{"formula": "monoclinic rubidium gold bromide RbAuBr3", "sg": "C2/m", "xc": "r2SCAN+rVV10", "volume per atom [A^3/atom]": 33, "experiment": "volume 33.93 Å³/atom (diffraction)"}
{"formula": "orthorhombic dipotassium tritelluride (K2Te3)", "sg": "Pmmn", "xc": "r2SCAN+rVV10", "O2 uptake by weight in the first reaction step [%]": 5.2}